Formula	Space group	Case	measured	Method	Remark	Result
Zr2TaCGe2	No. 156	-	-	PBEsol	-	density of states within about 0.2 eV of the Fermi energy 0.738 states/eV per atom
hafnium zirconium oxide (HfZr2O6)	No. 5	+2.4% strain applied along the [100] axis	-	PBEsol	-	atomic volume 25.0 A^3/atom
iridium silicide (Ir2Si)	No. 194	pressurized to 20 GPa	-	LDA	-	density of states within about 0.2 eV of the Fermi energy 0.438 states/eV per atom
AlGaN2	P4/mmm	+0.5% uniaxial strain along [110]	-	HSE06@PBE	-	theoretical minimum vertical band gap 3.375 eV
h-Al2Ti	-	-	-	PBE	-	density of states within about 0.2 eV of the Fermi energy 0.448 states/eV per atom
MnBaPAs	No. 139	(110) plane strained biaxially by -0.8%	-	PBEsol	-	atomic volume 21.9 A^3/atom
LaSmSb2Te2	No. 99	+1.5% (100) biaxial strain, out-of-plane dimension fixed	-	PBEsol	-	mean NN distance 3.164 angstrom; shortest center-to-vertex distance in the La coordination polyhedron 3.214 angstrom; longest La bond length in the first coordination shell 3.449 angstrom
aluminum orthotantalate (AlTaO4)	No. 12	(001) plane strained biaxially by -3%	-	HSE06@PBE	-	theoretical minimum vertical band gap 6.375 eV
potassium cobalt tin oxide (KCoSn3O8)	No. 8	-	-	r2SCAN	-	net spin moment 0.00 Bohr magnetons per atom
BiSbSeTe2	Cm	+2% biaxial strain in the (001) plane	-	PBE+D3(BJ)	-	theoretical energy gap 0.23 eV
magnesium copper oxide (Mg3CuO4)	No. 10	-	-	PBE	-	B0 154 GPa
Li8CoO6	P63cm	-	-	PBE	-	maximum spin magnetic moment on a single atom 2.985 μ_B
barium boride (BaB6)	No. 221	(111) plane strained biaxially by +3%	-	PET-OMat-S (machine-learned potential)	-	minimum optical phonon frequency ω_min at the Γ point (imaginary modes negative) 145.9 cm⁻¹
ordered Sn0.8Si0.2Se2	No. 164	-	-	MACE-MPA-0+D3(BJ) (machine-learned potential)	-	B0 29 GPa
Cd2MgSSe2	No. 44	(001) plane strained biaxially by -3.6%	-	LDA	-	E(ε) − E(0) 10.66 meV atom⁻¹; half-trace of the in-plane stress tensor (compression negative) -1.907 GPa
Sc2Hf5ZrN2	Amm2	-0.75% biaxial strain in the (100) plane	-	PBE	-	atomic volume 18.5 A^3/atom
ordered Ta0.5Nb0.5Sb	No. 8	-	-	r2SCAN	-	atomic volume 21.2 A^3/atom
PdLi2P2O7	No. 74	+0.75% strain applied along the [100] axis	-	PBE	doubtful	mh* (harmonic average over directions) 1.404 mₑ
ordered Mg0.5Cd0.25Zn0.25Se	No. 6	[100] axis strained by +2%, remaining dimensions unchanged	-	revPBE	-	E(ε) − E(0) 2.797 meV atom⁻¹; uniaxial stress (tension positive) 1.584 GPa
MgIrP2	R3m	-	-	PBE	-	density of states within about 0.2 eV of the Fermi energy 0.495 states/eV per atom; Fermi-surface average of vF 5.022 10⁵ m/s
orthorhombic nickel monosilicide	No. 62	[100]–[010] shear strain: +1.12%	-	PBE	-	mean NN distance 2.287 angstrom; shortest center-to-vertex distance in the Si coordination polyhedron 2.287 angstrom; longest Si bond length in the first coordination shell 2.685 angstrom
orthorhombic CsPbBr3	Pnma	-2.4% biaxial strain in the (001) plane	unstrained CsPbBr3 (Pnma): volume = 39.83 Å³/atom (diffraction)	PBE	-	atomic volume 39.2 A^3/atom
ordered CsGeBr1.5I1.5	No. 47	pressurized to 1 GPa	-	PBE	-	a-axis lattice constant 5.536 angstrom; b-axis lattice constant 5.781 angstrom; c lattice constant 11.84 angstrom; ρ 4.520 g/cm³; mean NN distance 3.067 angstrom; shortest center-to-vertex distance in the Br coordination polyhedron 2.768 angstrom
In3AlSb3As	Pm	-	-	PET-OMat-S (machine-learned potential)	-	B0 42 GPa